Compound & Symmetry & System & Theory & Cell parameter a [Å] & b [Å] & Lattice constant c [Å] & Density ρ [g/cc] & ⟨d$_{NN}$⟩ [Å] & Minimum distance from Si to its nearest neighbors [Å] & experimental value \\
\hline
orthorhombic Si$_{2}$CN$_{4}$ & #41 & -1.2% (001) biaxial strain & PBEsol & 5.437 & 13.81 & 4.885 & 2.249 & 1.490 & 1.681 & Si2CN4 (Aea2): a = 5.44, b = 13.58, c = 4.81 Å (powder, diffraction, on the paper's own axes) \\